HSE06 with spin-orbit coupling where it matters, at 300 K gives La3Cu3Sb4 in I-43d (carriers: holes) a valence-band DOS effective mass md* from HSE06 of 1.49 m0. r2SCAN+U gives Cr1 Cu1 Mn1 O4 in Imma a theoretical density of 5.40 g/cm^3 and a DOS at the Fermi level of 0.09 per eV per atom. RPBE gives the Cu1 Mg1 Zn1 (010) surface in Imma a chlorine adsorption energy calculated with the RPBE functional of -1.63 eV, a RPBE adsorption energy of OH of -1.27 eV and an E_ads(Cl) − E_ads(OH) (RPBE) of -0.37 eV. RPBE gives Ge4 Ti5 in Pnma (remark: −1.03 eV on another face) a hydrogen adsorption energy calculated with the RPBE functional of -0.77 eV. r²SCAN predicts that Nb1 S2 in I4/mcm has a calculated bandgap energy of 0.23 eV. As measured, Nb1 S2 (phase not stated) has a band gap of 0 eV (a metal, no gap). r²SCAN predicts that neutral V_Al in Al4 N3 Zr6 in Cmcm has a change in net spin moment caused by a single vacancy of 0.00 μ_B. r2SCAN+U gives NaSr8Cu3(AsO4)7(SO4) in P1 (remark: the magnetic order is undecided) a maximum on-site magnetic moment of 0.71 μ_B, a magnetic polarization J of 0.01 T and an energetic preference for ferromagnetism over the lowest-lying alternative ordering of -6 meV per magnetic atom. DD-RSH-CAM with spin-orbit coupling predicts that Be1 Ga2 O8 Si2 in I41/acd has a calculated Eg^dir − Eg (DD-RSH-CAM) of 0.08 eV. r²SCAN gives Co1 Si2 Th1 W1 in Cccm an E_f of -0.48 eV per atom. r2SCAN+rVV10 gives the (110) surface of CsNO3 in Pnma a surface energy per unit area of 0.28 J/m². r2SCAN+rVV10 gives the (30-31) surface of BaSn3 in P63/mmc a work function Φ of 3.10 eV. r2SCAN+rVV10 predicts that Hg1 O1 S1 in P21 has a magnetic moment per atom of 0.00 μ_B/atom. r²SCAN gives Mn5Al2B2 in Cmce a bulk modulus of 122 GPa. r2SCAN+U predicts that the Co2 O3 (0001) surface in R-3c (on: cation) (remark: with the H2O split) has an E_ads(H2O) on a metal or metalloid ion of -0.82 eV and a relative energy of adsorption ΔEad(H2O) − ΔEad(NH3) at a surface metal or metalloid ion of 0.14 eV. r2SCAN+D4 predicts that O5 V2 in C2/m has a mean atomic volume of 13.1 A^3/atom. Measurements on O5 V2 (Pmmn) find a volume of 12.91 Å³/atom (diffraction). r2SCAN+U predicts that Ba3 Mn1 O4 in P-421c has a calculated bandgap energy of 1.67 eV. HSE06 with spin-orbit coupling predicts that chalcopyrite LiInTe2 in I-42d has a HSE06 direct–fundamental gap difference including SOC of 0.00 eV and an Eg(HSE06) − Eg(HSE06+SOC) of 0.29 eV. r²SCAN predicts that Ba4Mg(CN2)4F2 in P21/c has a theoretical density of 4.47 g/cm^3, an energy relative to the most stable decomposition products of -26 meV/atom and a cohesive energy Ec of 5.67 eV per atom. r²SCAN predicts that Hg3 O5 W1 in P3m1 has a modulus of rigidity of 18 GPa and a Young's modulus of 49 GPa. HSEsol gives NaCl-type CdS an E_f of -0.66 eV per atom. Experimentally, CdS (P63mc) has a formation enthalpy of -144 kJ/mol (298 K). r²SCAN gives N9 Sc8 Th1 in P-31m a bulk modulus of 203 GPa. r2SCAN+rVV10 gives Br1 C2 K5 N4 in I4/mmm a STH binding energy of 0.41 eV and a depth of the in-gap state of the self-trapped hole of 1.12 eV. r²SCAN predicts that N4 Th1 Y3 in Pm-3m has a mean atomic volume of 15.4 A^3/atom. HSE06 gives Ca3 N2 in P-3m1 a calculated minimum direct band gap of 2.94 eV. As measured, Ca3 N2 (α, anti-bixbyite, Ia-3) has a band gap of 1.55 eV.